Calculated properties

rSCAN gives GaS in No. 58 a calculated VBM–CBM gap of 2.5 eV. In the lab, GaS (phase not stated) shows a band gap of 2.5 eV (indirect, bulk).
HISS predicts that ordered Al0.5Ga0.5Co in No. 225 has a mean atomic volume of 11 Å³ per atom.
DFT-HSE06 gives α-cristobalite SiO2 in P41212 (-1% biaxial strain in the (110) plane) a mean atomic volume of 15 Å³ per atom. When unstrained SiO2 (P41212) is measured, the volume is 14.36 Å³/atom (301 K, diffraction).
TPSSh gives KC4N3 in No. 2 a calculated VBM–CBM gap of 4.8 eV.
DFT-r2SCAN gives Ba2Li in I4/mcm (remark: without LO-TO splitting) an ω_max(Γ) of 209 cm-1.
DFT-PBEsol predicts that Mg2Cu6B in No. 225 has a mean atomic volume of 12 Å³ per atom.
PET-MAD-S 1.6+D3(BJ) (machine-learned potential) predicts that HfSnS2Se2 in P-3m1 (-1% biaxial strain in the (0001) plane) has a mean atomic volume of 24 Å³ per atom.
DFT-PBEsol predicts that RbLiO in P4/nmm has a heat of formation of -1.4 eV per atom.
DFT-r2SCAN gives Hf2GaBi3 in P-4m2 (-3% biaxial strain in the (001) plane) a mean atomic volume of 23 Å³ per atom.
rVV10 predicts that Zr3S3SeTe2 in No. 8 (ε_biax = +3% in the (001) plane) has a min. optical phonon freq. at Γ (imag. as negative) of 33.32 cm-1.
DFT-HSE06 gives AgZn2InSe4 in No. 121 (ε_biax = -1.5% in the (001) plane) a min. optical phonon freq. at Γ (imag. as negative) of 47.54 cm-1.
DFT-PBEsol predicts that SrLa2Se3 in P-3m1 (remark: without LO-TO splitting) has an ω_max(Γ) of 193 cm-1.